DFT results

NbZr₂B₆(101̄3) surface (space group P6/mmm) / r2SCAN / work function 4.2 eV
GaCaGe (space group P6₃/mmc) / r2SCAN / V/N 22 Å3/atom [observed: volume 22.31 Å³/atom (diffraction)]
Cd3IrO6 (space group R-3) / r2SCAN / bulk modulus B 128 GPa
PtCaSi (space group P2₁/c) / r2SCAN / magnetic moment 0.0 Bohr magnetons per atom
Ti₁₂Zr₄CdBa₁₅O₄₈ (space group Cm) / HSE06 / calculated electronic band gap Eg with SOC included 4.15 eV / calculated density 6.04 g/cm^3 / decomposition energy (negative if stable) 14 meV/atom
InNaGeSe₄ (space group I4̄) / r2SCAN+rVV10, without spin-orbit coupling, at 300 K / electron density-of-states effective mass 0.29 m_e / DOS effective mass md* for holes 2.94 m_e
ordered Mg₀.₇₅Cd₀.₂₅S(110) surface (space group I4̄2m) / r2SCAN+rVV10 / γ_surf 0.7 J/m^2
HgCd2O3 (space group R-3m) / r2SCAN / formation energy E_f of the most favorable swap defect between two different elements 1.63 eV